{"compound": "rock-salt CsBr", "space_group": "Fm3̄m", "method": "GGA-PBE", "density [g/cm^3]": 3.50, "decomposition energy ΔEd (compound minus competing phases) [meV atom⁻¹]": -1147, "cohesive energy per atom [eV/atom]": 2.86, "lab value": "CsBr (Pm-3m): cohesive energy = 139.7 kcal/mol (experimental atomization energy per formula unit); CsBr (cubic, Pm-3m): density = 4.44 g/cm³"}
{"compound": "ordered Hf₀.₅Zr₀.₅O₂", "space_group": "I4̄m2", "method": "r²SCAN", "net magnetic moment μ [μ_B/atom]": 0.00}
{"compound": "Eu(OH)Cl", "space_group": "P6₃mc", "method": "GGA-PBE", "atomic volume [Å³ per atom]": 18.5}
{"compound": "BaSr₂S₃", "space_group": "P6₃/mmc", "method": "HSE06", "theoretical Eg [eV]": 3.20}
{"compound": "ordered Bi₂Se₁.₅S₁.₅", "space_group": "Pmn2₁", "method": "HSE06", "theoretical Eg [eV]": 1.71}
{"compound": "Nb₂NiOs₅", "space_group": "Pmmn", "method": "r²SCAN", "density [g/cm^3]": 17.09, "cohesive energy per atom [eV/atom]": 7.33, "DOS(EF) [per eV per atom]": 0.862}
{"compound": "BaSmCuSe₃", "space_group": "Cmcm", "method": "GGA-PBE", "atomic volume [Å³ per atom]": 27.0}
{"compound": "LaPtZn", "space_group": "Pnma", "method": "r²SCAN", "formation energy from the elements [eV/atom]": -0.97}
{"compound": "Lu2Ni8Be9", "space_group": "R-3m", "method": "r²SCAN", "rigidity modulus [GPa]": 70.1, "elastic modulus (E) [GPa]": 182}
{"compound": "CaMg₄CdP₄", "space_group": "P3̄m1", "method": "HSE06", "theoretical minimum vertical gap between the valence and conduction bands [eV]": 2.39}
{"compound": "Cs2ThF6", "space_group": "Imm2", "method": "HSE06", "formation energy from the elements [eV/atom]": -3.65}
{"compound": "CsBrO₄", "space_group": "I4₁/amd", "method": "r²SCAN", "atomic volume [Å³ per atom]": 20.2, "lab value": "volume = 20.42 Å³/atom (diffraction)"}
{"compound": "Ca₂RuRhIn₂", "space_group": "P2₁/m", "system": "ISPIN = 1", "method": "r²SCAN", "bulk modulus K [GPa]": 77}
{"compound": "ThTiN₃", "space_group": "Pbam", "method": "HSE06", "theoretical minimum vertical gap between the valence and conduction bands [eV]": 1.26}
{"compound": "ReOCl₃", "space_group": "P2/m", "method": "r²SCAN", "formation energy from the elements [eV/atom]": -0.96}
{"compound": "CdAs₂O₆", "space_group": "P3̄1m", "method": "HSE06", "theoretical Eg [eV]": 4.25}
{"compound": "BaAuPb", "space_group": "P63/mmc", "method": "r²SCAN", "rigidity modulus [GPa]": 20, "elastic modulus (E) [GPa]": 53}
{"compound": "HgZnGeS4", "space_group": "P-42c", "method": "HSE06", "atomic volume [Å³ per atom]": 23.7}
{"compound": "Ba₂HfSe₄", "space_group": "Cmce", "method": "r2SCAN+D3", "atomic volume [Å³ per atom]": 30.9}
{"compound": "BaHgTe2", "space_group": "Pmc21", "method": "r2SCAN+rVV10", "rigidity modulus [GPa]": 14, "elastic modulus (E) [GPa]": 36}
{"compound": "Li7Y3Ag2P6", "space_group": "P31m", "method": "r²SCAN", "formation energy from the elements [eV/atom]": -1.03}
{"compound": "Co₇Be₃B₈", "space_group": "P6/mmm", "method": "r²SCAN", "atomic volume [Å³ per atom]": 7.6}
{"compound": "HfGeTe₄", "space_group": "Cmc2₁", "method": "r2SCAN+rVV10", "theoretical band gap of the free-standing monolayer [eV]": 1.01}
{"compound": "spinel MnSc₂S₄", "method": "GGA-PBE", "atomic volume [Å³ per atom]": 21.3, "lab value": "volume = 21.30 Å³/atom (diffraction)"}
{"compound": "Pd₂TiBO₅", "space_group": "P4/nmm", "method": "r²SCAN", "density [g/cm^3]": 6.15, "decomposition energy ΔEd (compound minus competing phases) [meV atom⁻¹]": 261, "cohesive energy per atom [eV/atom]": 5.45, "DOS(EF) [per eV per atom]": 0.19}
{"compound": "RbKPtC₂", "space_group": "P3̄m1", "method": "r2SCAN+rVV10", "density [g/cm^3]": 4.66, "decomposition energy ΔEd (compound minus competing phases) [meV atom⁻¹]": 7, "cohesive energy per atom [eV/atom]": 4.79}
{"compound": "Mn₃SiN₄", "space_group": "P2₁", "method": "r²SCAN", "net magnetic moment μ [μ_B/atom]": 0.00}
{"compound": "AgMnF₄", "space_group": "R3̄", "method": "GGA-PBE", "density [g/cm^3]": 4.28, "decomposition energy ΔEd (compound minus competing phases) [meV atom⁻¹]": 37, "cohesive energy per atom [eV/atom]": 3.78}
{"compound": "AlV₂O₄", "space_group": "I4₁/amd", "method": "r2SCAN+U", "density [g/cm^3]": 4.53, "decomposition energy ΔEd (compound minus competing phases) [meV atom⁻¹]": -46, "DOS(EF) [per eV per atom]": 0.12}
{"compound": "K₃Ag₃P₂", "space_group": "R3̄m", "method": "HSE06", "theoretical Eg [eV]": 1.92}
{"compound": "NaSbO3", "space_group": "Fd-3m", "method": "GGA-PBE", "atomic volume [Å³ per atom]": 14.0, "lab value": "volume = 13.27 Å³/atom (diffraction)"}
{"compound": "EuAg₂Si₂", "space_group": "I4/mmm", "method": "r²SCAN", "rigidity modulus [GPa]": 50.4, "elastic modulus (E) [GPa]": 126}